Computed values

Crystal  Space group  Case  Functional  Remark  Result  expt.
CsRb3H4  Pm-3m  -  HSE06@PBE  -  theoretical direct band gap 3.374 eV  -
epsilon-TaN  P-62m  -  PW91  -  N(E) within ~0.2 eV of E_F 0.100 states/eV per atom  -
MgAlPO5  P2_1/c  shear strain of +3.38% between the [010] and [001] directions  PET-OMat-S (machine-learned potential)  -  frequency of the lowest Γ-point optical mode (negative values denote imaginary frequencies) 81.66 cm⁻¹  -
As2S3  -  two-dimensional (2D) nanosheet, in-plane uniaxial ε = -1%, ⊥ shortest lattice translation  PET-MAD-S 1.6 (machine-learned potential)  doubtful: it relaxed to a cell whose proportions differ from the given one's by over 8%  E_strained − E_unstrained 0.164 meV per atom; uniaxial membrane stress (negative in compression) -0.121 N/m  -
CaSe  Fm-3m  -  MACE-MPA-0+D3(BJ) (machine-learned potential)  -  mean atomic volume 25.6 Å³/atom  -
CaPbZr2O6  P4/mmm  -  GGA-PBEsol  -  formation energy per atom -2.88 eV atom⁻¹  -
TaRhRu2  P4/mmm  -  WC  -  N(E) within ~0.2 eV of E_F 0.957 states/eV per atom; mean Fermi velocity ⟨v_F⟩ 4.693 10⁵ m/s  -
wurtzite BP  P6_3mc  biaxial ε_∥ = +1%, (0001) plane  GLLB-SC  -  theoretical band-gap energy 1.71 eV  unstrained BP (adamantine, F-43m): band gap 2.0 eV (300 K)
Ga2AlN3  P3m1  P3m1 order with 33% unlike pairs  GGA-PBEsol  -  mean atomic volume 11.1 Å³/atom  -
Rb6ClBr5  C2/m  biaxial ε_∥ = +0.5%, (100) plane  r²SCAN  doubtful  hole conductivity effective mass (directional harmonic mean) 1.236 m₀  -
Pb5S4Se  R-3m  uniaxial strain ε = +0.8% along [1-100]  MACE-MPA-0 (machine-learned potential)  -  E_strained − E_unstrained 0.275 meV per atom; longitudinal stress in uniaxial tension (+) or compression (−) 0.397 GPa  -
cubic WO3  -  -  GGA-PBE  -  polycrystalline shear modulus in the Voigt-Reuss-Hill approximation 125.9 GPa; Young's modulus (Voigt–Reuss–Hill average) 319.8 GPa; total energy with respect to the P6/mmm structure -2.54 meV per atom; Poisson's ratio (Hill) 0.270; longitudinal wave speed c_L in a polycrystal 7.654 km s⁻¹  -
wurtzite InSb  P63mc  -1.6% biaxial strain in the (0001) plane  MACE-MPA-0+D3(BJ) (machine-learned potential)  without LO-TO splitting  top zone-centre optical mode 187 cm⁻¹  unstrained InSb (F-43m): highest zone-centre phonon 184.8 cm⁻¹
CaCu2O4  I41/a  -  BLYP+D3  -  theoretical direct band gap 0.712 eV  -
orthorhombic Bi2Se3  -  -  PET-OMAD-S+D3(BJ) (machine-learned potential)  -  mean atomic volume 25.8 Å³/atom  volume 28.11 Å³/atom (diffraction)
InGaN2  Cm  +1% uniaxial strain along [010]  GGA-PBE  -  mean atomic volume 13.9 Å³/atom  -
TaMoN2  P4/mmm  -  LDA  -  mass per unit volume 12.72 g/cm3; average nearest-neighbor distance 2.147 Å; unit-cell edge length a 3.044 Å; cell length c 4.294 Å; average of the 6 shortest interatomic distances from the Mo site 2.151 Å  -
InFeF6  P4_2nm  -  PBE+U  -  largest atomic spin magnetic moment 4.440 μ_B  -
PdGe  F-43m  -  GGA-PBEsol  doubtful: it includes the strain energy of another functional's geometry  total energy with respect to the Pnma structure 541.1 meV per atom  -
Tl2BiSbS4  C2/m  +1.5% shear strain between [100] and [010]  GGA-PBE  doubtful: so small a gap may close between the k-points  theoretical band-gap energy 0.04 eV  -
In4GaBP6  Cm  constrained to the In4GaBAs6 lattice  rSCAN  -  theoretical band-gap energy 0.37 eV  -
GaAlN2  Cm  ordered Cm structure with 44% unlike-atom pairs  PBE+D2  doubtful: it includes the strain energy of another functional's geometry  energy relative to the Cm ordering with 56% unlike pairs 1.208 meV per atom  -
CdAl2HfO6  P-3m1  biaxial ε_∥ = +3%, (0001) plane  PET-MAD-S 1.6 (machine-learned potential)  -  E_strained − E_unstrained 14.78 meV per atom; avg. in-plane stress (+ = tension) 6.765 GPa  -
Mo3VSe8  Pmm2  shear strain of +3% between the [001] and [010] directions  r2SCAN+D3(BJ)  -  N(E) within ~0.4 eV of E_F 0.266 states/eV per atom; E_strained − E_unstrained 0.842 meV per atom; shear stress σ_s 0.417 GPa  -